Simulation summary

Task: estimate the B3LYP result for cubic BaTiO3.
Answer: calculated E_g^dir 3.680 eV
Experiment gives it a band gap of 3.41 eV (thermal gap from high-temperature equilibrium conductivity (above 600 C), conductivity minimum vs PO2).

Q: What does MACE-MPA-0+D3(BJ) (machine-learned potential) give for LiOH (space group P4/nmm) (uniaxial strain ∥ [100]: +1.5%, transverse dimensions constant)?
A: The E(ε) − E(0) is 0.457 meV/atom and the uniaxial normal stress (compression negative) is 1.096 GPa.

Q: What does HSE06@PBE give for MgCdZnO3 (space group P3m1) (biaxially strained by -3% in the (0001) plane, cell otherwise fixed)?
A: The calculated E_gap is 2.95 eV.

Q: What does DFT-PBEsol give for Pb2HfZrO6 (space group P4/mmm)?
A: The formation energy per atom is -2.58 eV per atom.

Task: estimate the optB88-vdW result for HfZrMoN3 (space group P3m1) (ε_biax = -2.4% in the (0001) plane).
Answer: electronic density of states near the Fermi level (within about 0.4 eV) 0.396 states/eV per atom

Task: estimate the MACE-MPA-0 (machine-learned potential) result for ordered GaP0.5As0.5 (space group Pmn2_1) (ε_biax = +1% in the (001) plane).
Answer: atomic volume 22.4 Å3/atom

Task: estimate the DFT-PBE result for Sm2Fe2In (space group P4/mbm).
Answer: atomic volume 21.8 Å3/atom

Q: What does DFT-PBE give for MoTaN2 (space group P-6m2)?
A: The lowest zone-center optical phonon frequency (negative if imaginary) is 100.3 cm^-1.

Q: What does DFT-PBE give for W2CoGa (space group Fm-3m)?
A: The calculated E_gap is 0.00 eV.

Task: estimate the DFT-r2SCAN result for IrCoAl2 (space group P4/mmm).
Answer: net magnetic moment μ 0.09 μ_B/atom

Q: What does HSEsol give for Sc3InN4 (space group Cmmm)?
A: The calculated E_gap is 1.81 eV.

Task: estimate the r2SCAN+D3(BJ) result for Sb4SeTe5 (space group P1) (+3% biaxial strain in the (100) plane).
Answer: atomic volume 33.3 Å3/atom

Q: What does DFT-PBEsol give for KTiPCl (space group R3m) (-3% strain applied along the [0001] axis)?
A: The atomic volume is 21.5 Å3/atom.

Task: estimate the DFT-r2SCAN result for SnC (space group R3m) (ε_biax = -0.75% in the (0001) plane).
Answer: direction-averaged hole mass m_h (harmonic mean) 0.209 m0

Task: estimate the DFT-PBEsol result for W2Mo2Ru3Rh (space group Pm) (-2.4% strain applied along the [100] axis).
Answer: atomic volume 14.3 Å3/atom

Task: estimate the PET-OMAD-S (machine-learned potential) result for In4AlPAs4 (space group Cm) (ε_biax = -1% in the (010) plane).
Answer: E(ε) − E(0) 1.871 meV/atom and mean in-plane stress (negative in compression) -1.128 GPa

Task: estimate the DFT-PBE result for ordered Hf0.5Ti0.5O2 (space group Cmmm).
Answer: atomic volume 11.7 Å3/atom

Q: What does DFT-PBE give for ordered Ge0.1Si0.9 (space group Cm)?
A: The mass density is 2.596 g/cm3, the mean nearest-neighbour distance is 2.374 Å, the length of lattice vector a is 12.90 Å, the unit-cell edge length b is 3.891 Å, the c-axis lattice parameter is 9.528 Å and the conventional unit-cell parameter β is 119.5 deg.

Task: estimate the PET-OMAD-S+D3(BJ) (machine-learned potential) result for Sc2Au2O3Se3 (space group C2) (+0.5% strain applied along the [100] axis).
Answer: atomic volume 16.7 Å3/atom

Q: What does SCAN give for Hf3CN (space group R-3)?
A: The electronic density of states near the Fermi level (within about 0.2 eV) is 0.622 states/eV per atom.

Task: estimate the DFT-PBE result for a sheet of IrMoSe4.
Answer: IP 4.59 eV

Task: estimate the PBEsol0 result for hexagonal-diamond Ge (+3.6% shear deformation between [11-20] and [0001]) (remark: doubtful: the step to a band edge, which was taken from another method's bands, may not hold here).
Answer: calculated E_gap 0.00 eV

Task: estimate the DFT-r2SCAN result for LaScO3 (space group C2/m).
Answer: direction-averaged hole mass m_h (harmonic mean) 1.703 m0

Q: What does revPBE give for orthorhombic tridymite (SiO2) (space group C222_1)?
A: The atomic volume is 14.8 Å3/atom.
In experiments on it, the volume is 15.08 Å³/atom (diffraction).

Q: What does DFT-r2SCAN give for a nanosheet of HfSeTe (biaxial strain ε_∥ = +2.4%) (remark: doubtful)?
A: The electron affinity χ is 4.63 eV.

Task: estimate the MACE-MPA-0 (machine-learned potential) result for SrZrPd4Ga4 (space group P4mm).
Answer: atomic volume 18.8 Å3/atom

Task: estimate the MACE-MPA-0 (machine-learned potential) result for LaAgOTe (space group P3m1).
Answer: lowest zone-center optical phonon frequency (negative if imaginary) 30.74 cm^-1

Q: What does DFT-PBEsol give for CaIn2 (space group P6_3/mmc) (biaxially strained by +2.4% in the (0001) plane, cell otherwise fixed)?
A: The electronic density of states near the Fermi level (within about 0.2 eV) is 0.193 states/eV per atom, the E(ε) − E(0) is 9.940 meV/atom and the mean in-plane stress (negative in compression) is 2.781 GPa.

Task: estimate the MACE-MPA-0 (machine-learned potential) result for Pb2TiMnO6 (space group P4/mmm) (ε_biax = +2% in the (001) plane).
Answer: atomic volume 12.6 Å3/atom

Task: estimate the DFT-PBE result for niccolite (NiAs) (ε_biax = +1% in the (10-10) plane) (remark: without LO-TO splitting).
Answer: maximum zone-center phonon frequency (no LO-TO splitting) 273 cm^-1

Q: What does DFT-r2SCAN give for Pb2ZrSnO6 (space group P4mm)?
A: The calculated E_g^dir is 3.060 eV.

Q: What does DFT-PBEsol give for Bi2O2Se (space group I4/mmm) (-1.5% uniaxial strain along [001])?
A: The E(ε) − E(0) is 1.401 meV/atom and the uniaxial normal stress (compression negative) is -1.614 GPa.